Computed values

Task: estimate the HSE06@PBE result for CdF2 (P6222).
Answer: calculated minimum direct band gap 5.785 eV
Experimentally, CdF2 (Fm-3m) has a smallest direct gap of 8.7 eV.

Task: estimate the DFT-HSE06 result for YAlO3 (R3m) (on the lattice of ScAlO3).
Answer: calculated minimum direct band gap 5.493 eV

Task: estimate the DFT-HSE06 result for Ge3Sn3N8 (Pm).
Answer: calculated minimum direct band gap 2.256 eV

Task: estimate the rev-vdW-DF2 result for hexagonal GeSb2Te4 (R-3m) (on the lattice of SnSb2Te4).
Answer: calculated minimum direct band gap 0.348 eV

Task: estimate the HSE03 result for ZrTi3O8 (P2).
Answer: calculated minimum direct band gap 4.117 eV

Q: What does HSE06@PBE give for Ba2PCl (R-3m)?
A: The calculated minimum direct band gap is 1.822 eV.

Task: estimate the DFT-HSE06 result for ZrPtSi (F-43m).
Answer: calculated minimum direct band gap 2.488 eV

Task: estimate the rVV10 result for Y2GaInN4 (R3m) (on the lattice of Y2ScInN4).
Answer: calculated minimum direct band gap 1.202 eV

Q: What does AM05 give for Pb3Sn2TiO9 (Pm) (+0.8% biaxial strain in the (001) plane)?
A: The calculated minimum direct band gap is 1.652 eV.

Q: What does PBE0 give for Hf4SSe6Te (Pm) (+2.4% biaxial strain in the (001) plane)?
A: The calculated minimum direct band gap is 1.363 eV.

Q: What does GLLB-SC give for Ge3HfO8 (Immm)?
A: The calculated minimum direct band gap is 3.584 eV.

Q: What does HSE06@PBE give for Zr3Si3N8 (R-3m)?
A: The calculated minimum direct band gap is 2.912 eV.

Q: What does TPSS give for WMoS2Se2 (P3m1)?
A: The calculated minimum direct band gap is 1.404 eV.
In the lab, WMoS2Se2 (alloy, P63/mmc) shows an optical gap of 1.74 eV (nanostructure, UV-Vis absorbance).

Q: What does WC give for Al2TaNbO8 (Cm) (-0.75% biaxial strain in the (001) plane)?
A: The calculated minimum direct band gap is 3.785 eV.

Q: What does DFT-PBE give for K2TaNbO6 (Amm2) (+1.5% biaxial strain in the (001) plane)?
A: The calculated minimum direct band gap is 1.829 eV.

Task: estimate the GW (G₀W₀@PBE) result for YGaN2 (P-4m2).
Answer: calculated minimum direct band gap 2.612 eV

Q: What does DFT-PBEsol give for rhombohedral BaTiO3 (at 15 GPa)?
A: The calculated minimum direct band gap is 1.978 eV.
In experiments on BaTiO3 (P4mm) at ambient pressure, the smallest direct gap is 3.05 eV (298 K, optical absorption).

Q: What does HSE06@PBE give for PbSnHf2O6 (P4/mmm)?
A: The calculated minimum direct band gap is 3.067 eV.

Task: estimate the revTPSS result for Cu4In3AlO8 (P2/m) (+1% uniaxial strain along [001], other dimensions held).
Answer: calculated minimum direct band gap 0.511 eV

Task: estimate the DFT-r2SCAN result for Ge2Bi2STe4 (Cm).
Answer: calculated minimum direct band gap 0.685 eV

Q: What does DFT-PBEsol give for Sn2GeSiO8 (P2/m) (+2.25% biaxial strain in the (001) plane)?
A: The calculated minimum direct band gap is 0.866 eV.

Q: What does HSE06@PBE give for BaZrO2F2 (R3m)?
A: The calculated minimum direct band gap is 6.156 eV.

Q: What does DFT-r2SCAN give for HfSiO4 (C2/m)?
A: The calculated minimum direct band gap is 4.814 eV.

Q: What does HSEsol give for cubic Rb3Bi (+0.75% uniaxial strain along [111])?
A: The calculated minimum direct band gap is 0.580 eV.

Q: What does GW (G₀W₀@PBE) give for CsSnClI2 (P4/mmm)?
A: The calculated minimum direct band gap is 1.033 eV.

Q: What does PBE0@PBE give for Al3B5N8 (Pmm2)?
A: The calculated minimum direct band gap is 4.820 eV.

Q: What does DFT-HSE06 give for Pb3Ti2SiO9 (P4/mmm) (at 10 GPa)?
A: The calculated minimum direct band gap is 2.143 eV.

Task: estimate the PBE0@PBE result for NaLuS2 (R-3m).
Answer: calculated minimum direct band gap 5.150 eV

Task: estimate the DFT-PBEsol result for Li2InGaO4 (P2/m).
Answer: calculated minimum direct band gap 2.812 eV

Q: What does PBE+D3(BJ) give for Mo2S3Se (P-3m1) (+3% biaxial strain in the (0001) plane, other dimensions held)?
A: The calculated minimum direct band gap is 1.280 eV.

Task: estimate the GLLB-SC result for Ba2TiZrO6 (P4/mmm) (at 4.5 GPa).
Answer: calculated minimum direct band gap 4.031 eV

Task: estimate the DFT-PBEsol result for BaSrTi2O6 (Amm2) (+1% uniaxial strain along [100], other dimensions held).
Answer: calculated minimum direct band gap 2.286 eV
In the lab, BaSrTi2O6 (alloy, Pm-3m) shows a smallest direct gap of 3.96 eV (film, optical transmittance).